Crystal; Symmetry; System; Method; Result; measured
Cs2GeF4Br2; #139; -; PBEsol; mean electron mass 0.67 m_e; -
GaAl3N4; #38; -; rSCAN; calculated smallest direct gap 3.914 eV; Al0.75Ga0.25N (alloy, wurtzite, P63mc): band gap = 5.25 eV (film, 300 K, deep-UV photoluminescence)
ZnIr2Se4; #227; -; PBEsol; bulk modulus 99 GPa; -
MgAgSe2O6; #12; -1.2% uniaxial strain along [100]; r²SCAN; "longest distance from Mg to its first shell of neighbours 2.156 Å; mean transverse strain 0.251 %"; -
CaAg2Se2; #164; -; MACE-MPA-0 (machine-learned potential); bulk modulus 50 GPa; -
CaMgPb; #62; -; LDA; density of states within about 0.4 eV of the Fermi level 0.200 states/eV per atom; -
In4AlPAs4; #160; -3% uniaxial strain along [11-20], other dimensions held; PBEsol; lowest optical phonon at the zone centre (negative if imaginary) 31.42 cm⁻¹; -
GaAl4As5; #119; -; r2SCAN0; calculated smallest direct gap 2.984 eV; -
GaB4P4Sb; #44; -; LDA; density of states within about 0.2 eV of the Fermi level 0.036 states/eV per atom; -
VMo3Ga2C2; #156; -; r²SCAN; "resistivity from phonons at 300 K (in the basal plane) 28.86 μΩ cm; resistivity from phonons at 300 K (along c) 171.2 μΩ cm; electron-phonon coupling constant λ 0.895; electrons' mean free path at 300 K 2.923 nm"; -
magnesium metastannate; #11; -2.4% uniaxial strain along [010]; PBEsol; calculated smallest direct gap 2.451 eV; -
WNb2C3; #38; -; r²SCAN; "electron-phonon coupling constant λ 1.071; electrons' mean free path at 300 K 2.105 nm"; -